Simulation summary

Formula & Space group & Case & Method & Remark & Calculated energy gap [eV] & experimental value \\
\hline
AgAlCaLa & P4mm & - & r2SCAN+SOC & - & 0.0 & - \\
TlMgZnBO3Br2 & R3 & - & mBEEF & - & 4.0 & - \\
Y3LuB4 & Cm & -0.8% biaxial strain in the (001) plane & DFT (PBEsol) & - & 0.0 & - \\
Al$_2$GaIn$_3$Sb$_6$ & C2/m & - & WC & - & 0.0 & - \\
Pb4GeSn3 & Cmm2 & +1.2% uniaxial strain along [001] & r2SCAN meta-GGA & - & 0.0 & - \\
BaO$_2$Y$_2$ & I4/mmm & - & HSE06 hybrid DFT & - & 0.0 & - \\
Ru2Ni & P-3m1 & +0.8% biaxial strain in the (0001) plane & HISS & - & 0.0 & - \\
As$_4$HgIn$_4$Se & R3m & - & rVV10 & - & 0.0 & - \\
MgC2 & P42/mnm & - & DFT-LDA & - & 2.2 & - \\
hexagonal Pt$_2$Si & - & - & HISS & - & 0.0 & - \\
Al$_2$In$_4$PSb$_5$ & P3m1 & lattice fixed to that of In$_4$Al$_2$PAs$_5$ & Hartree-Fock & - & 5.3 & - \\
OTe$_3$Zn$_4$ & P$\bar{4}$3m & +3% biaxial (001) strain at constant perpendicular cell length & HSE06 hybrid DFT & doubtful & 0.4 & - \\
CaOSZn & P6$_3$mc & +1.5% axial strain in the [11$\bar{2}$0] direction & LDA+U & - & 2.7 & unstrained CaOSZn (P63mc): band gap 3.7 eV (experimental value quoted from Sambrook et al. 2007) \\
Hg4SSe2Te & R3m & on the lattice of Cd4SSe2Te & r2SCAN+SOC & - & 0.0 & - \\
cubic N$_4$Zr$_3$ & - & +0.5% (110) biaxial strain & DD-RSH-CAM & - & 1.5 & unstrained N4Zr3 (cubic (c-N4Zr3), I-43d): band gap 1.6 eV \\
Sc2Se3 & Immm & +1% uniaxial strain along [010] & HSE06 hybrid DFT & - & 1.5 & unstrained Sc2Se3 (Fddd): band gap 2.13 eV \\
KLiNaSe$_4$V & I$\bar{4}$ & - & DFT (PBEsol) & - & 0.9 & - \\
STeTi & P6$_3$mc & - & HSE06 hybrid DFT & - & 0.0 & - \\
antiperovskite OPbSr$_3$ & - & +2% (110) biaxial strain & AM05 & - & 0.0 & - \\
RbICl2 & P63/mmc & - & r2SCAN meta-GGA & - & 2.5 & - \\
AgSnGaF6 & P312 & -3% biaxial strain in the (11-20) plane & r2SCAN meta-GGA & - & 3.0 & - \\
YCd2NbO6 & R3 & - & DFT (PBEsol) & - & 2.6 & - \\
K$_2$PbS$_3$SeTh & Pm & - & HSE06 hybrid DFT & - & 2.5 & - \\
Al$_2$GaN$_3$ & P$\bar{3}$m1 & +1% axial strain in the [11$\bar{2}$0] direction & SCAN & - & 3.4 & Al2GaN3 (alloy, P63mc): band gap 4.87 eV (film, optical transmittance and reflectance) \\
ordered NbAs$_{0.25}$P$_{0.75}$ & Cm & - & HSE06 hybrid DFT & - & 0.0 & - \\
Al4SiC4 & P63mc & +1.5% biaxial strain in the (0001) plane & HSE06 hybrid DFT & - & 1.9 & unstrained Al4SiC4 (hexagonal wurtzite-type Al4SiC4, P63mc): band gap 2.5 eV (phase modulated spectroscopic ellipsometry) \\
NiSi$_2$ & Fm$\bar{3}$m & - & HSE12+SOC & - & 0.0 & - \\
Au$_3$CsS$_2$ & P$\bar{3}$m1 & - & B1WC & - & 3.1 & - \\
zinc-blende CdTe & - & -1% (111) biaxial strain & HSE06 hybrid DFT & - & 1.5 & unstrained CdTe (zincblende, F-43m): band gap 1.49 eV (298 K, direct) \\
1T-Se$_2$Sn & - & at 1 GPa & TASK & - & 1.2 & Se2Sn (P-3m1) at ambient pressure: band gap 1.21 eV (300 K, piezoreflectance) \\
CrAs2 & C2/m & +3% uniaxial strain along [001] & HSEsol & - & 0.0 & - \\
Hf$_3$N$_4$Ta & Pmm2 & +2.25% axial strain in the [100] direction & DFT-LDA & - & 0.0 & - \\